DFT results

Q: What does optB86b-vdW give for trigonal GeAs4Se7 (P-3m1, trigonal)?
A: The mass density is 5.59 g/cm^3 and the E_hull (compound itself excluded from the hull) is 5 meV/atom.

Task: estimate the r2SCAN meta-GGA result for the (11-20) face of Chevrel-phase PbMo6S8.
Answer: work function Φ 5.31 eV

Q: What does r²SCAN+rVV10 give for tetragonal In8Te3Se16S (I4/m, tetragonal)?
A: The mass density is 5.52 g/cm^3, the E_hull (compound itself excluded from the hull) is 39 meV/atom and the E_coh per atom is 3.13 eV/atom.

Task: estimate the r²SCAN+rVV10 result for AlTaO4 (C2/m).
Answer: average volume per atom 11.7 Å³ per atom
Measurements on it find a volume of 11.73 Å³/atom (diffraction).

Task: estimate the r2SCAN meta-GGA result for Vac(C)^{0} in monoclinic thorium molybdenum carbide (Th2Mo2C3) (C2/m, monoclinic).
Answer: net magnetic moment of the vacancy supercell relative to the pristine supercell 0.00 μ_B

Q: What does r2SCAN meta-GGA give for tetragonal Lu-Cu-Al compound LuCu4Al8 (I4/mmm, tetragonal)?
A: The G-modulus is 73 GPa and the Young's modulus of elasticity is 181 GPa.

Task: estimate the r2SCAN meta-GGA result for orthorhombic Ni-Pt-Zn compound NiPt2Zn (Cmmm, orthorhombic).
Answer: formation enthalpy -0.38 eV/atom

Task: estimate the r²SCAN+rVV10 result for Vac(Se)^{0} in monoclinic CsSbSe2 (P2_1/c, monoclinic).
Answer: net magnetic moment of the vacancy supercell relative to the pristine supercell 0.00 μ_B

Q: What does r2SCAN meta-GGA give for the (001) face of tetragonal Fe-Ga-Al compound FeGa4Al (I4/mcm, tetragonal)?
A: The surface energy σ is 1.14 J/m2.

Task: estimate the r2SCAN meta-GGA result for orthorhombic lanthanum nickel germanide (La2Ni3Ge5) (Ibam, orthorhombic).
Answer: bulk elastic modulus 110 GPa

Task: estimate the r2SCAN meta-GGA result for the (112) face of orthorhombic titanium iridium germanide (TiIrGe) (Pnma, orthorhombic).
Answer: work function Φ 4.65 eV

Task: estimate the r2SCAN meta-GGA result for tetragonal titanium molybdenum carbide (Ti4MoC4) (I4/m, tetragonal).
Answer: formation enthalpy -0.81 eV/atom

Q: What does HSE06 hybrid DFT give for monoclinic copper palladium telluride (Cu2PdTe6) (P2_1/c, monoclinic)?
A: The calculated energy gap is 0.00 eV.

Q: What does r2SCAN meta-GGA give for NiMn2S4 (Imma)?
A: The mass density is 4.00 g/cm^3, the E_hull (compound itself excluded from the hull) is 38 meV/atom, the E_coh per atom is 4.05 eV/atom and the DOS(E_F) is 0.28 per eV per atom.

Task: estimate the r2SCAN meta-GGA result for ScO (Pmmn).
Answer: G-modulus 59 GPa and Young's modulus of elasticity 155 GPa

Q: What does r2SCAN meta-GGA give for hexagonal Dy-Zn-Sn compound DyZnSn (P6_3/mmc, hexagonal)?
A: The mass density is 8.39 g/cm^3, the E_hull (compound itself excluded from the hull) is -65 meV/atom and the DOS(E_F) is 0.15 per eV per atom.